Simulation summary

Formula  Symmetry  Case  Functional  Remark  Computed band gap [eV]  experiment
AgIn2AsSe2  I-4m2  -  r2SCAN+SOC  -  0.00  -
SnSiO$_4$  I$\bar{4}$, #82  under 10 GPa  r²SCAN  -  3.32  -
Al$_2$Ga$_2$SbAs$_3$  Pmm2, #25  -0.75% biaxial strain parallel to (001)  DD-RSH-CAM  -  1.24  -
Ti$_2$Pd$_3$Ag  P4mm, #99  -  HSE  -  0.00  -
PbHfO$_3$ (lead hafnate)  R3c, #161  -  DD-r2SCANH  -  4.64  PbHfO3 (perovskite, Pbam): band gap 3.4 eV (optical measurement)
Rb$_3$BrI$_2$  P$\bar{3}$m1, #164  -  HSE12  -  5.08  -
ZrNbAl$_6$  Cmmm, #65  -  HSE  -  0.00  -
Ge$_3$S$_5$Se  Cm, #8  -  r2SCAN+D3(BJ)  -  0.51  -
BiO$_2$ (bismuth tetroxide)  C2/c, #15  -  DD-RSH-CAM  -  2.87  optical gap 2.0 eV (at an unstated temperature)
Mn$_2$InGe  P4/mmm, #123  -  SCAN+rVV10  doubtful: it relaxed to a cell whose proportions differ from the given one's by over 8%  0.00  -
CaAuAs  P-6m2  +4.5% uniaxial strain along [1-100]  HSE  -  0.00  -
NbVF$_6$  I4/mmm, #139  -  AM05  -  0.00  -
Be$_3$ZnSe$_4$  P$\bar{4}$3m, #215  +1.5% biaxial strain parallel to (110), zero out-of-plane strain  r²SCAN  -  3.14  -
Na$_2$HgBi  Cmcm, #63  -  r²SCAN  -  0.00  -
ZrRhPdPt  Pmmm  -  HSE  -  0.00  -
Hf3Si4C7  R3m  on the lattice of Ti3Si4C7  HSE12s+SOC  -  1.27  -